Calculated properties

Compound; Symmetry; Case; Functional; Remark; Highest phonon wavenumber at q = 0 (without LO–TO splitting) [cm^-1]; lab value
HfWO5; Amm2, no. 38; -; PET-OMat-S (machine-learned potential); without LO-TO splitting; 863; -
Be2InN2Cl; P-6m2; -; GGA-PBE; without LO-TO splitting; 753; -
MoSe2; -; free-standing 2D crystal, +1% in-plane uniaxial strain perpendicular to the shortest lattice vector; PET-OMAD-S (machine-learned potential); without LO-TO splitting; 356; -
inverse perovskite Ca3PbO; -; -; AM05; without LO-TO splitting; 280; -
B2 ScAl; Pm-3m; +4.5% biaxial strain in the (111) plane; GGA-PBEsol; without LO-TO splitting; 289; -
GeSi3O8; Immm, no. 71; -; GGA-PBEsol; without LO-TO splitting; 904; -
WMoN2; P-3m1, no. 164; -; GGA-PBE; without LO-TO splitting; 600; -
hexagonal MoP; -; under uniaxial strain of -0.8% in the [0001] direction; GGA-PBEsol; without LO-TO splitting; 416; unstrained MoP (P-6m2): highest zone-centre phonon 409 cm⁻¹ (single crystal, Raman at room temperature)